Simulation summary

We ran r2SCAN on Cr2Tl(100) (I4/mmm) (t_film = 4.5 Å) (remark: doubtful) and found that its surface energy is 1.40 J/m2. We ran r2SCAN on orthorhombic manganese phosphide(001) (Pnma) (t_film = 5.8 Å) and found that its net moment is 1.44 μB/atom. When the (110) surface of LaPtGe (I41md) (4.6 Å film) is calculated with r²SCAN+rVV10, the work function is 3.11 eV. When Sn2SiGe3 (Cm) is calculated with GFN1-xTB (tight binding), the longitudinal speed of sound in a polycrystal is 4.459 km/s, the transverse speed of sound in a polycrystal is 2.235 km/s and the elastic Debye temperature is 250.8 K. When a (10-11)-oriented film of dititanium oxide (Ti2O) (t ≈ 11 Å, outermost Ti atoms replaced with Ag) is calculated with HSE06, the computed band gap is 0.00 eV. When ordered Hf0.5Ti0.5N (P-6m2) is calculated with PBEsol, the lattice constant a is 3.030 Å and the lattice constant c is 5.229 Å. We ran TPSS on B1 sodium hydride and found that its computed widest gap near the Fermi level is 4.161 eV and its computed gap between filled and empty levels is 4.161 eV. When a (100)-oriented film of diniobium carbide (Nb2C) (t ≈ 11 Å, outermost Nb atoms replaced with Zr) is calculated with PBEsol, the mean distance to the nearest neighbour is 2.156 Å, the height between the outermost atoms is 9.793 Å and the distance from a replaced site to the nearest atom of the rest of the film is 2.158 Å. When MgTi2O4 (I4_1/amd) is calculated with PBEsol, the density of states within about 0.4 eV of the Fermi level is 0.567 states/eV per atom. We ran EAM (force field) on PdNi2(001) (C2/c) (t_film = 4.2 Å) and found that its surface energy is 1.57 J/m2. When a neutral Se-on-S antisite (site 4 of 6) in WMo3S6Se2 (P3m1) (36-atom cell, from the pure elements) is calculated with LDA (remark: doubtful: it includes the strain energy of another functional's geometry), the defect formation energy is 0.88 eV. We ran LDA on Zr3MoC4 (R-3m) and found that its density of states within about 0.4 eV of the Fermi level is 0.274 states/eV per atom. When SrBiO2Cl (Cmcm) is calculated with PBEsol, the computed band gap is 3.33 eV. In experiments on it, the band gap is 3.5 eV (powder). When Li2SnN2(11-20) (P-3m1) (t_film = 9.8 Å) is calculated with HSE06, the ionization energy is 5.11 eV. When In3Ga3Sb2As4 (Cm) is calculated with PBEsol0 (remark: doubtful: the step to a band edge, which was taken from another method's bands, may not hold here), the computed band gap is 0.65 eV. When NiAs-type RhBi(10-10) (P6_3/mmc) (t_film = 14.5 Å) is calculated with PW91, the density of states within about 0.2 eV of the Fermi level is 0.645 states/eV per atom. We ran MACE-MPA-0 (machine-learned potential) on Li2ZnSi3 (P3m1) and found that its energy of formation is -0.11 eV/atom. We ran PBE on the (001) surface of MoSi (P213) (7.3 Å film) and found that its density of states within about 0.2 eV of the Fermi level is 0.745 states/eV per atom. We ran optB88-vdW on L12 trinickel aluminide(111) (t_film = 4.1 Å) and found that its density of states within about 0.2 eV of the Fermi level is 1.205 states/eV per atom, its spin polarisation near the Fermi level is -55.88 % and its largest spin moment on one atom is 0.326 μB. When hafnium carbide (HfC) (I4/mmm) (+0.5% biaxial strain in the (001) plane) is calculated with PBEsol, the lattice constant a is 3.272 Å and the lattice constant c is 4.612 Å. We ran LDA on Bi substituting for Si in HfNi2Si2 (I4/mmm) (1 in 10) (remark: doubtful: it includes the strain energy of another functional's geometry) and found that its substitution energy is 3.40 eV. When xifengite (Fe5Si3) is calculated with PW91, the density of states within about 0.4 eV of the Fermi level is 0.845 states/eV per atom, the spin polarisation near the Fermi level is -34.19 % and the largest spin moment on one atom is 1.683 μB. Measurements on Fe5Si3 (P63/mcm) find an ordered moment of 1.05 μB (Mn5Si3 type, for Fe, one of two inequivalent Fe sites). We ran HSE06@PBE on Al3P2As(100) (Pmn2_1) (t_film = 9.9 Å) and found that its computed band gap is 1.69 eV. We ran PBE on C11b molybdenum disilicide(001) (t_film = 3.9 Å) and found that its work function is 4.42 eV. In the lab, MoSi2 (I4/mmm) shows a work function of 4.73 eV.